DFT results

| compound | space group | case | observed | method | remark | result |
|---|---|---|---|---|---|---|
| Sr3Mn2O8 | R-3m | on the lattice of Ba3Mn2O8 | - | SCAN | - | highest spin moment of any atom 1.638 Bohr magnetons |
| Cd2SeTe | P-4m2 | - | - | PBE | - | cell volume per atom 33.0 Å³/atom |
| tetragonal ZrTaCu2 | P4mm, No. 99 | pressurized to 4 GPa | - | PBE | - | average DOS within approximately ±0.4 eV of the Fermi level 0.859 states/eV per atom |
| Ru2Cl3Br3 | Pm | - | - | r2SCAN | doubtful: it includes the strain energy of another functional's geometry | E_form -0.66 eV atom⁻¹ |
| Ba2SrTi3O9 | Cmmm | -1.2% uniaxial strain along [100] | - | rigid-ion Morse (force field) | - | ΔE vs. the undeformed cell 1.397 meV/atom; uniaxial stress σ (positive in tension) -3.004 GPa |
| rhombohedral InAlO3 | R3m, No. 160 | - | - | PBEsol | - | electron effective mass 0.26 m_0 |
| tetragonal perovskite SrTaNO2 | - | under biaxial strain of -1.2% in the (001) plane | - | PBEsol | - | direction-averaged hole mass m_h (harmonic mean) 0.374 m_0; ΔE vs. the undeformed cell 4.563 meV/atom; mean in-plane normal stress in the tension-positive convention -4.581 GPa |
| orthorhombic Pb2BiTaO6 | Pmm2, No. 25 | - | - | rev-vdW-DF2 | - | electron effective mass 0.53 m_0 |
| PtCu3 | Pm-3m | - | - | WC | - | average DOS within approximately ±0.2 eV of the Fermi level 0.454 states/eV per atom |
| CdZn3S2Te2 | P-4m2 | +0.8% biaxial strain in the (001) plane | - | PBE | - | a-axis lattice constant 4.220 Å; c 11.73 Å; mass density 4.988 g/cm³; average nearest-neighbor distance ⟨d_NN⟩ 2.532 Å; shortest S–X distance (X in the first shell) 2.427 Å; first-shell S bond distance (max.) 2.440 Å |
| BaMnSb2 | I4/mmm | +0.75% uniaxial strain along [110] | unstrained BaMnSb2 (I4/mmm): volume 31.22 Å³/atom (diffraction) | PBEsol | - | cell volume per atom 28.8 Å³/atom |
| 4H-SiC | - | pressurized to 4 GPa | SiC (3-layer polytype, F-43m) at ambient pressure: highest zone-centre phonon 795 cm⁻¹ (Raman) | PBEsol | without LO-TO splitting | highest Γ-point phonon frequency 927 cm^-1 |
| orthorhombic CsAuCuCl3 | Ama2, No. 40 | +1.6% axial strain in the [100] direction | - | PBE | - | ΔE vs. the undeformed cell 0.321 meV/atom; uniaxial stress σ (positive in tension) 0.197 GPa |
| CuPt-ordered In0.5Ga0.5As | R3m, No. 160 | under biaxial strain of +4.5% in the (0001) plane | unstrained In0.5Ga0.5As (alloy, F-43m): band gap 0.75 eV | PBE+D3(BJ) | doubtful: the gap is so narrow that the bands may be crossed or inverted | calculated band gap 0.11 eV |
| BAlP2 | P3m1 | - | - | PBEsol | - | cell volume per atom 15.8 Å³/atom |
| orthorhombic Ti2CdSi | Pmmm, No. 47 | - | - | r2SCAN | - | average DOS within approximately ±0.2 eV of the Fermi level 0.792 states/eV per atom; avg. Fermi velocity v_F 2.582 10⁵ m/s |
| tetragonal ZnPb3O4 | P4mm, No. 99 | +0.5% axial strain in the [100] direction | - | PBE+D3(BJ) | - | cell volume per atom 18.4 Å³/atom |
| Ti4CN3 | Cmmm | +1% biaxial strain in the (100) plane | - | PW91 | - | average DOS within approximately ±0.2 eV of the Fermi level 0.386 states/eV per atom |
| rhombohedral RuCoSi4 | R-3m, No. 166 | - | - | PBEsol | - | cell volume per atom 13.6 Å³/atom |
| orthorhombic PdCuSn8 | C222, No. 21 | - | - | revPBE | - | average DOS within approximately ±0.2 eV of the Fermi level 0.436 states/eV per atom |
| sinoite (Si2N2O) | - | +2% uniaxial deformation along [100], cell otherwise fixed | - | PBE | - | average nearest-neighbor distance ⟨d_NN⟩ 1.686 Å; shortest O–X distance (X in the first shell) 1.651 Å; first-shell O bond distance (max.) 1.651 Å |
| rhombohedral HfSiO4 | R-3m, No. 166 | under biaxial strain of +1.5% in the (0001) plane | - | r2SCAN | doubtful | direction-averaged hole mass m_h (harmonic mean) 1.892 m_0 |
| tetragonal HfVNiSi2 | I-4m2, No. 119 | same cell size and shape as HfTiNiSi2 | - | PBEsol | - | average DOS within approximately ±0.2 eV of the Fermi level 0.993 states/eV per atom; degree of spin polarisation around E_F -9.18 %; highest spin moment of any atom 0.252 Bohr magnetons |
| monoclinic AlGa2N3 | Cm, No. 8 | - | - | PBEsol | - | cell volume per atom 11.1 Å³/atom |
| rock-salt RbBr | Fm-3m | - | formation enthalpy -93.5 kcal/mol (298 K) | PET-OMAD-S (machine-learned potential) | - | E_form -1.84 eV atom⁻¹ |
| trigonal Ga3N2As | P3m1, No. 156 | under biaxial strain of -1% in the (0001) plane | - | r2SCAN | - | average DOS within approximately ±0.2 eV of the Fermi level 0.096 states/eV per atom; ΔE vs. the undeformed cell 2.568 meV/atom; mean in-plane normal stress in the tension-positive convention -2.721 GPa |
| hexagonal WReS4 | P-6m2, No. 187 | - | - | PBEsol | doubtful: it includes the strain energy of another functional's geometry | E_form -0.67 eV atom⁻¹ |
| cubic CSiO4 | F-43m, No. 216 | - | - | PW91 | doubtful: it includes the strain energy of another functional's geometry | E_form -1.66 eV atom⁻¹ |
| hexagonal Ta2Hf2CN3 | P-6m2, No. 187 | - | - | PBE | - | cell volume per atom 11.5 Å³/atom |
| tetragonal HfMo2SnO8 | P-4m2, No. 115 | - | - | MACE-MPA-0 (machine-learned potential) | - | stiffness matrix element C44 33.53 GPa |
| trigonal MnZnO2 | P3m1, No. 156 | ferromagnetic (0001) planes stacked antiferromagnetically | - | PBE | - | calculated band gap 0.00 eV |
| orthorhombic AuHgSn8 | C222, No. 21 | - | - | PBE | doubtful | average DOS within approximately ±0.2 eV of the Fermi level 0.363 states/eV per atom |